NiCoFe$_4$ in #123
functional: r2SCAN meta-GGA
density: 8.16 g cm⁻³
E$_{compound}$ − E$_{competing}$ phases: 37 meV per atom
cohesion energy: 4.76 eV per atom
density of states at the Fermi energy: 0.85 per eV per atom

V$_2$Nb in #194
functional: r2SCAN meta-GGA
atomic volume: 15 Å³ per atom

Sc6ZrTe9 in P-31m
functional: r2SCAN meta-GGA
remark: the magnetic order is undecided
net magnetization: 0.0 μB per atom

HgBS in #164
functional: r2SCAN+rVV10
formation energy per atom: -0.3 eV per atom

TiCu$_3$Te$_3$I in #160, temperature: 300, bands: hse06, carriers: electrons, doping: 19
functional: phonons at Γ and the response to a field (r2SCAN+rVV10)
ε$_{static}$ as supplied to AMSET: 8.9
effective phonon energy for polar optical scattering: 19 meV

Ru$_2$Ba$_7$O$_{12}$ in #4
functional: HSE06 hybrid DFT
computed minimum direct band gap: 2.77 eV

Ba4In6O13 in Iba2
functional: HSE06 hybrid DFT
atomic volume: 16 Å³ per atom
measured: volume = 15.51 Å³/atom (diffraction)

Ti$_3$Sr$_3$O$_8$ in #47, double counting: following, bands: r2scan, kelvin: 600, wavelength: 633
functional: r2SCAN+DMFT at 600 K with no U on the anions
paramagnetic gap from the DMFT optics calculation: 0.0 eV
DMFT reflectance at 633 nm: 12 %
optical absorption coefficient α at λ = 633 nm (DMFT): 3.9 per μm
DMFT optical conductivity integrated up to 0.5 eV, normalized to the band-structure value: 85 %
DMFT-calculated solar-weighted absorptance of the optically smooth metal: 75 %
visible light transmittance of a 10 nm film (DMFT): 94 %

CdBaGeS$_4$ in #43
functional: r2SCAN+rVV10
formation energy per atom: -1.2 eV per atom

foordite tin niobate
functional: an independent-particle absorption spectrum (r2SCAN, shifted to HSE06's gap)
computed blueshift of the optical absorption onset from the electronic band gap: 0.13 eV
birefringence at 589 nm: 0.330
n(589 nm): 2.63

BiRhTe in P213
functional: r2SCAN+rVV10
bulk elastic modulus: 108 GPa

SrIr2Sb2 in P4/nmm, (103) surface
functional: r2SCAN meta-GGA
surface energy per unit area: 0.8 J m⁻²

TaSi$_2$P$_4$ in #194
functional: Eliashberg theory (on r2SCAN's linear response, with PBEsol's spin-orbit correction)
ξ$_0$ (clean limit, r2SCAN + any SOC correction): 39 nm
product λ⟨ω²⟩ of EPC constant and mean square phonon frequency in r2SCAN, with any SOC correction: 329 meV²
logarithmic average phonon frequency ω$_{log}$ in r2SCAN, including any spin-orbit correction: 11.6 meV

Gd$_2$Ge$_2$O$_7$ (gadolinium digermanate) in #227
functional: HSE06 hybrid DFT
computed minimum direct band gap: 5.01 eV
computed fundamental gap including spin–orbit effects: 4.69 eV

Ti$_2$O$_3$ (dititanium trioxide) in #71
functional: r2SCAN+U
formation energy per atom: -3.1 eV per atom
measured: Ti2O3 (R-3c): formation enthalpy = -1518 kJ/mol

AlAgGeTe$_4$ in #82
functional: HSE06+D3
computed minimum direct band gap: 0.73 eV
density: 5.80 g cm⁻³
E$_{compound}$ − E$_{competing}$ phases: 42 meV per atom

SnHfS$_2$ in #194
functional: r2SCAN+rVV10
formation energy per atom: -1.2 eV per atom

W$_2$La$_5$O$_{12}$ in #12
functional: r2SCAN+U
computed minimum direct band gap: 1.07 eV

BeLiP in #186
functional: ensemble Monte Carlo (on r2SCAN's valleys corrected by HSE06)
electron drift velocity under an applied field of 100 kV/cm: 0.82 10⁷ cm/s

WBeN$_2$ in #186
functional: HSE06 hybrid DFT
net magnetization: 0.0 μB per atom

WO$_3$ (tungstic oxide) in #193
functional: r2SCAN meta-GGA
optical dielectric constant: 5.04
frequency of the softest optical mode at the Brillouin-zone center: -146 cm-1
highest zone-centre vibrational frequency including the LO shift: 1057 cm-1
measured: WO3 (P21/c): electronic permittivity = 5 (300 K)

Be$_2$Zr in #191
functional: r2SCAN meta-GGA
modulus of elasticity in shear: 100 GPa
Young's modulus: 237 GPa

BiMnSrH in #129
functional: HSE06 hybrid DFT
highest Γ-point phonon frequency without LO–TO splitting (HSE06): 805 cm-1
IR intensity of the strongest mode (HSE06): 3178 km/mol per formula unit
ΣI_IR/V (all modes, HSE06): 67.64 km/mol per Å³
fraction of the total IR intensity in the strongest line (HSE06): 51 %

Ru$_2$YHoB$_4$ in #26
functional: isotropic Eliashberg theory in r2SCAN
isotropic Eliashberg T$_c$ (r2SCAN): 21.1 K